{"formula": "nickel disulfide", "sg": "P6₃mc", "case": "-3.6% uniaxial strain along [11-20], other dimensions held", "observed": "unstrained NiS2 (cubic pyrite, Pa-3): band gap 0.3 eV (300 K, optical studies)", "xc": "HSE06+D3(BJ)", "calculated VBM–CBM gap [eV]": 0.00}
{"formula": "RhCs₃H₆", "sg": "Fm3̄m", "xc": "GW (G₀W₀@HSE06)", "calculated VBM–CBM gap [eV]": 4.84}
{"formula": "FeHfF6", "sg": "R-3", "xc": "MACE-MPA-0 (machine-learned potential)", "atomic volume [Å^3/atom]": 17.4}
{"formula": "Sr3LiPd3", "sg": "Cmcm", "xc": "HSE12s", "atomic volume [Å^3/atom]": 25.9}
{"formula": "BiSc₃O", "sg": "Pm3̄m", "xc": "vdW-DF2", "N(E) within ~0.2 eV of E_F [states/eV per atom]": 1.319}
{"formula": "SnInMgSb", "sg": "P4mm", "case": "-0.75% uniaxial strain along [001]", "xc": "r2SCAN", "average lateral strain [%]": 0.248}
{"formula": "Ce₂Se₂BrCl", "sg": "P4̄m2", "case": "+1% uniaxial strain along [001]", "xc": "PBEsol", "average lateral strain [%]": -0.240}
{"formula": "Pt5CuP", "sg": "P4/mmm", "case": "+2.4% uniaxial strain along [100], other dimensions held", "xc": "LAK", "N(E) within ~0.2 eV of E_F [states/eV per atom]": 0.744}
{"formula": "MoHfSnSe₆", "sg": "P3m1", "xc": "PBEsol+DMFT", "max. long-lived d moment (PM state) [μ_B]": 0.596, "maximum equal-time d-shell moment [μ_B]": 1.988, "quasiparticle mass enhancement": 1.498}
{"formula": "boron nitride", "sg": "P6̄m2", "case": "+3% uniaxial strain along [1-100], other dimensions held", "xc": "GFN1-xTB (tight binding)", "remark": "doubtful", "electron band mass [m₀]": 1.39}
{"formula": "AlIr₆Fe", "sg": "P4/mmm", "case": "spins up-up-down", "xc": "PBEsol", "remark": "doubtful", "energy relative to the FM-initialized state [meV per Fe atom]": -13.20}
{"formula": "TaScS₄", "sg": "P2/m", "xc": "rVV10", "K_0 [GPa]": 40}
{"formula": "Pt₄Co₂Ni₂Fe", "sg": "Cm", "xc": "BEEF-vdW", "remark": "doubtful: it includes the strain energy of another functional's geometry", "formation energy [eV atom⁻¹]": -0.11}
{"formula": "VAu3", "sg": "Pm-3m", "xc": "r2SCAN", "largest on-site spin moment [μ_B]": 2.863}
{"formula": "Zn₅Ag", "sg": "Cmmm", "xc": "PET-OMAD-S (machine-learned potential)", "Θ_D (elastic) [K]": 179.3}
{"formula": "NaIBr₂", "sg": "R3̄m", "xc": "PET-OMat-S (machine-learned potential)", "formation energy [eV atom⁻¹]": -0.98}